Calculated properties

cubic perovskite CsPbI3 (external pressure of 1 GPa) was studied in PET-MAD-S 1.6+D3(BJ) (machine-learned potential), where its lowest optical-branch frequency at the BZ center (negative for an imaginary mode) equals 12.34 cm⁻¹.

WGa3 [No. 139] was studied in PET-MAD-S 1.6 (machine-learned potential) (remark: doubtful: the cell is unstable against strain in DFT), where its elastic tensor component C11 equals 112.1 GPa, its elastic tensor component C12 equals 210.2 GPa, its elastic tensor component C13 equals 49.94 GPa, its elastic tensor component C33 equals 334.8 GPa and its elastic tensor component C44 equals 55.85 GPa.

Within PBEsol, Ag2PdSiO4 [No. 119] is found to have a volume per atom of 11.7 Å³ per atom.

Within PBE, ZnSnCTe [No. 24] ((001)-plane biaxial strain: -2%) is found to have a volume per atom of 21.9 Å³ per atom.

Pd6Li6Zn2SnGe [No. 42] was studied in PET-OMat-S (machine-learned potential), where its G_Hill equals 24.95 GPa and its aggregate Young's modulus Y (VRH) equals 68.04 GPa.

PbRuP2 [R3m] (at 6 GPa) was studied in PBEsol, where its volume per atom equals 20.5 Å³ per atom.

NaMgBO3 [No. 15] was studied in PBE, where its conduction-band effective mass equals 0.46 m_e.

Within PBEsol, Zr2Ti3N5 [No. 12] is found to have a density of electronic states g(E) within roughly 0.2 eV on either side of the Fermi level of 0.416 states/eV per atom.

BaLaCo2O6 [No. 123] (ferromagnetically ordered) was studied in PBEsol, where its density of electronic states g(E) within roughly 0.2 eV on either side of the Fermi level equals 0.796 states/eV per atom and its near-EF spin polarization equals -76.53 %.

Within PBE, a freestanding sheet of HfPtS2Te2 (uniaxial Δa/a0 = -0.75%, with a the shortest lattice vector) (remark: doubtful) is found to have a density of electronic states g(E) within roughly 0.2 eV on either side of the Fermi level of 0.262 states/eV per atom.

Within LDA, KBaZrNbO6 [No. 216] ((001)-plane biaxial strain: +0.8%) is found to have a volume per atom of 13.6 Å³ per atom.

Within r²SCAN, Ta2O5 [No. 55] (remark: doubtful: it includes the strain energy of another functional's geometry) is found to have a ΔEf of -2.98 eV per atom. Measurements on Ta2O5 (β, orthorhombic) find a formation enthalpy of -2047.3 kJ/mol.

Ge2SbAlSe5 [No. 156] ((0001)-plane biaxial strain: +1.6%) was studied in HSE06@PBE, where its theoretical band gap Eg equals 0.76 eV.

MnFeCo6 [No. 123] was studied in MACE-MPA-0 (machine-learned potential), where its elastic tensor component C44 equals 112.8 GPa, its Poisson's ratio (Hill) equals 0.307, its longitudinal wave speed cL in a polycrystal equals 5.176 km s⁻¹, its transverse wave speed cT in a polycrystalline solid equals 2.730 km s⁻¹ and its Debye temperature from elastic wave velocities equals 405.5 K.

Within GFN1-xTB (tight binding), In5GaAl2N8 [Cm] (-3.6% biaxial strain in the (001) plane) is found to have a volume per atom of 14.8 Å³ per atom.

Within LDA, LaRu2Si2 [No. 139] is found to have a density of electronic states g(E) within roughly 0.2 eV on either side of the Fermi level of 0.444 states/eV per atom.

Cu [Fm-3m] was studied in PBE+D3, where its volume per atom equals 11.5 Å³ per atom. Experimentally, it has a volume of 11.58 Å³/atom (diffraction).

CuPt-ordered GaAlAs2 was studied in PET-OMat-S (machine-learned potential), where its Debye temperature from elastic wave velocities equals 348.5 K.

Within r²SCAN, MoSi2-type Ti2Zn [No. 139] is found to have a density of electronic states g(E) within roughly 0.2 eV on either side of the Fermi level of 0.874 states/eV per atom and an average electron speed at the Fermi level of 3.018 10⁵ m/s.

Within r²SCAN, monoclinic FeNbO4 [No. 13] (remark: not the ground state) is found to have a total magnetic moment per atom of 0.83 μB/atom.

Within optB88-vdW, TiCrC [No. 156] (lattice parameters set to TiWC values) is found to have a density of electronic states g(E) within roughly 0.2 eV on either side of the Fermi level of 0.921 states/eV per atom, an average electron speed at the Fermi level of 1.722 10⁵ m/s, a near-EF spin polarization of -37.27 % and a maximum atom-resolved spin moment of 0.878 Bohr magnetons.

Within PW91, Ti3C2Ge MAX phase (remark: doubtful: the average over energy may be far from the value at the Fermi level itself, and can even change the other way) is found to have a density of electronic states g(E) within roughly 0.4 eV on either side of the Fermi level of 0.311 states/eV per atom.

BaSb2O6 [No. 162] was studied in PBEsol, where its ρ equals 5.538 g/cm^3, its average nearest-neighbor distance ⟨dNN⟩ equals 2.087 angstrom, its lattice constant a equals 5.340 angstrom, its lattice parameter c equals 5.790 angstrom and its average Ba-site bond length (6 nearest neighbors) equals 2.708 angstrom. In experiments on BaSb2O6 (P-31m), a = 5.3, c = 5.75 Å (PbSb2O6 type).

NbMo3Se8 [No. 6] was studied in LDA, where its density of electronic states g(E) within roughly 0.4 eV on either side of the Fermi level equals 0.353 states/eV per atom.

Within PBEsol, GaVS4 [No. 63] ((001)-plane biaxial strain: +1.6%) is found to have a maximum first-shell bond length around vanadium of 2.241 angstrom and a perpendicular strain ε⊥ along the (001) normal of -0.674 %.

cubic PbTiO3 was studied in PBEsol+U, where its theoretical band gap Eg equals 1.99 eV.

Within PBE, Bi2CuSn [C2/m] (at 0.5 GPa) is found to have a density of electronic states g(E) within roughly 0.2 eV on either side of the Fermi level of 0.529 states/eV per atom and an average electron speed at the Fermi level of 9.625 10⁵ m/s.

Cs2SnBrI5 [No. 107] was studied in r²SCAN, where its ΔEf equals -1.29 eV per atom.

Within SevenNet-l3i5 (machine-learned potential), GdAlO3 [No. 12] is found to have a volume per atom of 12.4 Å³ per atom. Experiment gives GdAlO3 (Pnma) a volume of 10.38 Å³/atom (295 K, diffraction).

Within PBEsol, SnSi7 [No. 156] (uniaxial [0001] strain of +2.4%) is found to have a density of electronic states g(E) within roughly 0.2 eV on either side of the Fermi level of 0.134 states/eV per atom, an energy difference ΔE with respect to the unstrained lattice of 6.462 meV atom⁻¹ and a longitudinal stress in uniaxial tension (+) or compression (−) of 3.933 GPa.

MgZn7O8 [No. 160] ((10-10)-plane biaxial strain: -1.5%) was studied in rigid-ion Morse (force field), where its volume per atom equals 11.6 Å³ per atom.

Within PBE, CuCrSe2 [No. 166] is found to have a volume per atom of 17.9 Å³ per atom. Experiment gives CuCrSe2 (R3m) a volume of 18.89 Å³/atom (diffraction).